Calculations on In4SnO8 (space group C2/m) (ε_[001] = -0.8%, uniaxial) with HSE06 yield a calculated direct band gap of 2.751 eV.

With vdW-DF-cx, we obtain for orthorhombic MgSiN2 (ε_[100] = +1.2%, uniaxial) a calculated direct band gap of 4.630 eV. As measured, MgSiN2 (Pna21) has a smallest direct gap of 6.35 eV (film, optical transmittance).

Calculations on In3Ga5Se5S3 (space group P3m1) with B1WC yield a calculated direct band gap of 1.596 eV.

With sX-LDA, we obtain for Ga2SeTe2 (space group Cc) (biaxially strained by -0.5% in the (010) plane) a calculated direct band gap of 1.673 eV. Experiment gives unstrained Ga2SeTe2 (defect zincblende, vacancies without long-range order, F-43m) a band gap of 1.27 eV (optical transmission and reflectance).

Calculations on Sb4Se3 (space group Pnma) (at 1 GPa) with HSE06+D3(BJ) yield a calculated direct band gap of 1.586 eV.

With HSE06, we obtain for PbGaAlSe4 (space group P4/nbm) (lattice fixed to that of PbGaAlS4) a calculated direct band gap of 2.160 eV.

Calculations on BiGaO3 (space group Pcca) (+2.4% uniaxial strain along [001], other dimensions held) with DD-r2SCANH yield a calculated direct band gap of 3.882 eV.

With HSE06, we obtain for K2LiTlI4 (space group P2/m) a calculated direct band gap of 4.177 eV.